Compound & Space group & System & Functional & Result & measured \\
\hline
BP & F-43m & on the lattice of BAs & PBE & bulk modulus B_0 75 GPa & unstrained BP (F-43m): bulk modulus 172 GPa \\
rhombohedral SnCdSTe & #160 & - & LDA & average DOS within approximately ±0.2 eV of the Fermi level 0.156 states/eV per atom; average electron speed at the Fermi level 4.763 10⁵ m/s & - \\